Calculated properties

At the r2SCAN + SOC level, K4Cd2SnGe (space group Amm2) shows a r²SCAN bandgap including SOC of 0.20 eV.

According to r2SCAN + SOC, Sn₂PaLi₃Te₆ (space group C2/m, No. 12) has a r²SCAN bandgap including SOC of 0.47 eV.

According to r2SCAN + SOC, C₆H₁₀AuCl (space group P4₁, No. 76) has a r²SCAN bandgap including SOC of 3.58 eV.

At the r2SCAN + SOC level, Ta₂Ca₄O₉ (space group P6₃/m, No. 176) shows a r²SCAN bandgap including SOC of 5.03 eV.

At the r2SCAN + SOC level, c-elemental silicon shows a r²SCAN bandgap including SOC of 0.75 eV. Experimentally, Si (Fd-3m) has a band gap of 1.1 eV (diamond structure, 0 K).

At the r2SCAN + SOC level, HgBa₂AsP (space group Cmc2₁, No. 36) shows a r²SCAN bandgap including SOC of 0.42 eV.

According to r2SCAN + SOC, AlGeF₅ (space group Immm, No. 71) has a r²SCAN bandgap including SOC of 4.17 eV.

According to r2SCAN + SOC, ordered Sn₀.₅Ge₀.₅S₂ (space group C2/m, No. 12) has a r²SCAN bandgap including SOC of 1.27 eV.

According to r2SCAN + SOC, CaScAsO (space group Pmma) has a r²SCAN bandgap including SOC of 0.09 eV.

According to r2SCAN + SOC, BaHfS₃ (barium hafnium sulfide) (space group R-3, No. 148) has a r²SCAN bandgap including SOC of 2.87 eV.

At the r2SCAN + SOC level, ScNaS₂ (space group R-3m, No. 166) shows a r²SCAN bandgap including SOC of 2.03 eV.

At the r2SCAN + SOC level, Li₆NBr₃ (space group Ibca, No. 73) shows a r²SCAN bandgap including SOC of 2.89 eV.

At the r2SCAN + SOC level, CdSiO3 (space group C2/c) shows a r²SCAN bandgap including SOC of 3.34 eV. Experimentally, CdSiO3 (P21/c) has a band gap of 5.1 eV (powder, 10 K, synchrotron UV-VUV luminescence excitation edge).

At the r2SCAN + SOC level, PbRbSb (space group P6₃mc, No. 186) shows a r²SCAN bandgap including SOC of 0.23 eV.

According to r2SCAN + SOC, Pb3Ga3Ge2SbO14 (space group P321) has a r²SCAN bandgap including SOC of 2.86 eV.

At the r2SCAN + SOC level, SbOF₃ (space group P2₁/c, No. 14) shows a r²SCAN bandgap including SOC of 3.07 eV.

At the r2SCAN + SOC level, AgKRbAs (space group Ama2, No. 40) shows a r²SCAN bandgap including SOC of 1.51 eV.

According to r2SCAN + SOC, Cs2Rb2BeSb2 (space group R-3m) has a r²SCAN bandgap including SOC of 1.30 eV.

According to r2SCAN + SOC, CsKYb2Bi2 (space group P4mm) has a r²SCAN bandgap including SOC of 0.00 eV.

At the r2SCAN + SOC level, C16H19NO4 (space group P21) shows a r²SCAN bandgap including SOC of 3.01 eV.

At the r2SCAN + SOC level, CsFe4HC13O13 (space group Cc) shows a r²SCAN bandgap including SOC of 1.75 eV.

According to r2SCAN + SOC, C₆H₁₆MgO₈ (space group P2₁/c, No. 14) has a r²SCAN bandgap including SOC of 5.98 eV.

At the r2SCAN + SOC level, β-stannous selenide (space group Cmcm, No. 63) shows a r²SCAN bandgap including SOC of 0.29 eV. Measurements on SnSe (Pnma) find a band gap of 0.88 eV (polycrystal, 95% dense, UV-Vis-NIR reflectance).

At the r2SCAN + SOC level, Na3In3SnO8 (space group R-3m) shows a r²SCAN bandgap including SOC of 2.85 eV.

At the r2SCAN + SOC level, LiGeN (space group P6₃mc, No. 186) shows a r²SCAN bandgap including SOC of 1.82 eV.

At the r2SCAN + SOC level, WCaSr₂O₆ (space group C2/m, No. 12) shows a r²SCAN bandgap including SOC of 3.47 eV. Experiment gives WCaSr2O6 (double perovskite, P21/c) a band gap of 3.51 eV (powder, optical gap quoted from earlier work).

At the r2SCAN + SOC level, RbIO₃ (rubidium iodate) (space group Pmn2₁, No. 31) shows a r²SCAN bandgap including SOC of 2.98 eV. In experiments on RbIO3 (R3m), the band gap is 4.0 eV (powder).

At the r2SCAN + SOC level, Al₂SrSiO₆ (space group C2/c, No. 15) shows a r²SCAN bandgap including SOC of 4.60 eV.

At the r2SCAN + SOC level, Rb3VTe2Se2 (space group Fmm2) shows a r²SCAN bandgap including SOC of 1.03 eV.

At the r2SCAN + SOC level, C₆H₈FeN₄O₃ (space group P-1, No. 2) shows a r²SCAN bandgap including SOC of 2.20 eV.

According to r2SCAN + SOC, Ca2(SO3)2·H2O (space group Pbcn) has a r²SCAN bandgap including SOC of 5.66 eV.

At the r2SCAN + SOC level, KCuHgS2 (space group P2/c) shows a r²SCAN bandgap including SOC of 1.76 eV.